Simulation summary

HSE06 run on Na5ReO6 (space group C2/m, monoclinic) finished: calculated band gap = 3.74 eV
r2SCANh run on Ca4AsCl5 (space group Cmmm, orthorhombic) finished: calculated band gap = 2.78 eV
HSE06 run on CuMg2InS4 (space group I-42m, tetragonal) finished: calculated band gap = 2.44 eV
DD-r2SCANH with spin-orbit coupling run on Zn2VN3 (space group Cmc2_1, orthorhombic) finished: calculated band gap = 2.32 eV; vs measured: Zn2VN3 (alloy, P63mc): band gap 2.15 eV (film, optical transmittance edge)
HSE06 with spin-orbit coupling run on MgCd2Te3 (space group Cc, monoclinic) finished: calculated band gap = 1.86 eV
HSE06 run on Li2B3O4F3 (space group P2_12_12_1, orthorhombic) finished: calculated band gap = 8.58 eV
HSE06 run on CaMgF4 (space group Cmc2_1, orthorhombic) finished: calculated band gap = 9.16 eV
DD-r2SCANH with spin-orbit coupling run on chalcopyrite MgSnAs2 (space group I-42d) finished: calculated band gap = 1.40 eV